DFT results

Ba2CrNbSO5 [I4mm, No. 107]; AM05 (remark: not the ground state); largest spin moment on one atom: 2.758 μB
LiFeF4 [Cmmm, No. 65], ε_[100] = -0.8%, uniaxial; LDA+U; largest spin moment on one atom: 4.224 μB
Ti3Cu [Fm-3m, No. 225]; r²SCAN+SOC; largest spin moment on one atom: 1.432 μB; largest orbital moment on one atom, in size: 0.014 μB
MnO2 [Pnnm]; HSE12s; largest spin moment on one atom: 2.765 μB [experiment: MnO2 (rutile, P42/mnm): ordered moment = 2.34 μB (for Mn, neutron scattering)]
CuAgCoBr4 [I-4], +1.5% uniaxial strain along [110]; r²SCAN+rVV10; largest spin moment on one atom: 2.493 μB; energy relative to the unstrained cell: 0.218 meV/atom; uniaxial stress, positive in tension: 0.179 GPa
MgMn2O3 [C2/m, No. 12]; WC; largest spin moment on one atom: 4.371 μB
Eu2FeH6 [Fm-3m, No. 225], +1% biaxial strain parallel to (001); LC-ωPBE; largest spin moment on one atom: 6.861 μB; energy relative to the unstrained cell: 0.919 meV/atom; mean in-plane stress, positive in tension: 1.388 GPa
Rb2MoOBr5 [I4mm, No. 107]; mBEEF; largest spin moment on one atom: 0.925 μB
Na2MnSnS4 [I-4, No. 82], +1% biaxial strain parallel to (001); LDA; largest spin moment on one atom: 4.061 μB
CuCrO2 [Cmcm], +3% uniaxial strain along [100], other dimensions held; optPBE-vdW; largest spin moment on one atom: 2.758 μB; energy relative to the unstrained cell: 6.727 meV/atom; uniaxial stress, positive in tension: 6.683 GPa [experiment: CuCrO2 (R-3m): ordered moment = 2.8 μB (for Cr, give or take 0.2, the largest moment of an elliptical helix, at 5 K, by neutron diffraction, on a single crystal)]
vanadium(IV) telluride [P-6m2, No. 187], under biaxial strain of +2% in the (0001) plane, other dimensions fixed; LDA; largest spin moment on one atom: 1.120 μB
RbFeF6 [R-3m, No. 166]; HSE06; largest spin moment on one atom: 2.620 μB